{"formula": "RuAgCsCl6", "sg": "P312", "xc": "HSE06", "remark": "doubtful: the cells may be in different spin or electronic states, so their differences needn't come from the stated change", "theoretical band gap [eV]": 0.34}
{"formula": "GdBi2O4Cl", "sg": "P4/mmm", "case": "-1% biaxial strain in the (001) plane", "experiment": "unstrained GdBi2O4Cl (P4/mmm): volume 16.75 Å³/atom (diffraction)", "xc": "MACE-MPA-0 (machine-learned potential)", "volume [Å³ per atom]": 17.4}
{"formula": "TiSSe", "sg": "Cc", "xc": "LAK", "remark": "doubtful: it includes the strain energy of another functional's geometry", "energy relative to the I212121 order [meV/atom]": 0.413}
{"formula": "AuNi2Pd9", "sg": "P4/mmm", "xc": "PET-OMat-S (machine-learned potential)", "remark": "without LO-TO splitting", "highest zone-center phonon [cm⁻¹]": 216}
{"formula": "YScC3N6", "sg": "Cm", "xc": "r2SCAN", "volume [Å³ per atom]": 11.9}
{"formula": "hexagonal yttrium(III) oxide", "sg": "P-3m1", "case": "-1% uniaxial strain along [11-20]", "xc": "GLLB-SC", "electron effective mass [electron masses]": 0.88}
{"formula": "MgHfPtZn", "sg": "P4/nmm", "xc": "PET-OMat-S (machine-learned potential)", "volume [Å³ per atom]": 17.5}
{"formula": "ordered Rb0.4Na0.6Br", "sg": "C2/m", "case": "-1% uniaxial strain along [001]", "xc": "PBEsol", "electron effective mass [electron masses]": 0.34}
{"formula": "Ti2PBi", "sg": "P6_3/mmc", "case": "on the lattice of Ti2PSb", "xc": "r2SCAN", "mean distance to the nearest neighbour [Å]": 2.532, "mean distance from the Bi site to its 6 nearest neighbours [Å]": 2.854}
{"formula": "Ti3HfCN3", "sg": "P4/mmm", "xc": "rev-vdW-DF2", "remark": "doubtful: it includes the strain energy of another functional's geometry", "formation energy [eV per atom]": -1.77}
{"formula": "delta′-NbN", "sg": "P63/mmc", "case": "at 1.5 GPa, started as NiAs type", "experiment": "NbN (phase not stated) at ambient pressure: band gap 0 eV (a metal, no gap)", "xc": "HSE06", "theoretical band gap [eV]": 0.00}
{"formula": "RhCoNi2Ag2", "sg": "Cm", "xc": "MACE-MPA-0 (machine-learned potential)", "shear modulus (Hill average) [GPa]": 49.22, "Young's modulus (Hill average) [GPa]": 132.2, "Poisson's ratio (Hill average)": 0.343, "longitudinal speed of sound in a polycrystal [km/s]": 4.582, "transverse speed of sound in a polycrystal [km/s]": 2.239, "elastic Debye temperature [K]": 311.0}
{"formula": "CO2-III", "sg": "Cmce", "case": "at 6 GPa", "xc": "HSE06+D3", "remark": "doubtful: two programs disagree under rVV10", "hole mass (harmonic mean over directions) [m_e]": 2.019}
{"formula": "W2TiCr2N5", "sg": "P3m1", "case": "+2% biaxial strain in the (0001) plane", "xc": "HSE06", "remark": "doubtful", "largest spin moment on one atom [μB]": 2.265}
{"formula": "SrPbH2O2ClBr", "sg": "P3m1", "case": "+0.8% uniaxial strain along [11-20]", "xc": "HSE06", "lattice constant a [Å]": 4.198, "lattice constant c [Å]": 10.29, "density [g/cm³]": 4.673, "mean distance to the nearest neighbour [Å]": 1.830, "shortest distance from Pb to its first shell of neighbours [Å]": 2.510, "longest distance from Pb to its first shell of neighbours [Å]": 2.524}
{"formula": "Cr2TaHfC4", "sg": "R-3m", "xc": "r2SCAN", "magnetic moment [μB per atom]": 0.55}
{"formula": "ZnCoBa2Se6", "sg": "Fm-3m", "xc": "PBEsol", "formation energy [eV per atom]": -0.80}
{"formula": "Ti3Si5C8", "sg": "P3m1", "case": "on the lattice of Zr3Si5C8", "xc": "PBEsol", "hole mass (harmonic mean over directions) [m_e]": 0.660}
{"formula": "InNi3", "sg": "P6_3/mmc", "case": "spins alternating (0001) planes", "xc": "r2SCAN", "remark": "doubtful: it includes the strain energy of another functional's geometry", "energy relative to the ferromagnetic start [meV per Ni atom]": 0.14}
{"formula": "Co4TiZrSc2", "sg": "P4/mmm", "case": "+3.6% biaxial strain in the (100) plane, other dimensions held", "xc": "PBEsol", "magnetic moment [μB per atom]": 0.27}
{"formula": "BiSnCd2Au", "sg": "P3m1", "xc": "r2SCAN", "volume [Å³ per atom]": 26.5}
{"formula": "Zr5HfC6", "sg": "P6/mmm", "xc": "HISS+SOC", "theoretical band gap [eV]": 0.00}
{"formula": "InMg5Ag4", "sg": "P4/mmm", "xc": "PBEsol", "formation energy [eV per atom]": -0.22}
{"formula": "IrTi2", "sg": "I4/mcm", "xc": "PET-OMAD-S (machine-learned potential)", "shear modulus (Hill average) [GPa]": 16.34, "Young's modulus (Hill average) [GPa]": 47.21, "elastic constant C11 [GPa]": 165.8, "elastic constant C12 [GPa]": 162.0, "elastic constant C13 [GPa]": 96.67, "elastic constant C33 [GPa]": 236.1}